Li2GeN2 (I-42d) was studied in r²SCAN, where its calculated smallest valence-to-conduction band separation at the same k-point equals 3.48 eV.

Within r2SCAN+D4, YI3 (R-3) is found to have an atomic volume of 44 Å3/atom. When it is measured, the volume is 42.23 Å³/atom (293 K, diffraction).

Within r²SCAN, NaLi2VO4 (I-42m) is found to have a formation energy of -2.5 eV per atom.

Mg5Ga2Pb (I4/mcm) was studied in PBEsol, at 300 K with vibrations, where its V(300 K) from PBEsol including phonons equals 22.14 Å3/atom.

KAsO2 (Pbcm) was studied in r2SCAN+rVV10, where its density equals 3.50 g/cm³, its energy above the lowest-energy combination of other phases equals -53 meV atom⁻¹ and its E_coh per atom equals 4.13 eV per atom.

YZrSe2 (R-3m) was studied in r2SCAN, for the best-conducting or the mean polarisation, where its lowest plasmon energy for the most conductive or the average polarisation equals 3.19 eV.

Within r2SCAN+rVV10, Bi2TeI (R-3m) is found to have a density of 7.38 g/cm³, an energy above the lowest-energy combination of other phases of 8 meV atom⁻¹, an E_coh per atom of 2.54 eV per atom and a DOS at the Fermi level of 0.01 per eV per atom.

ScTiIr5P2 (P4/mmm) was studied in GGA-PBEsol, where its density equals 14.26 g/cm³ and its DOS at the Fermi level equals 0.28 per eV per atom.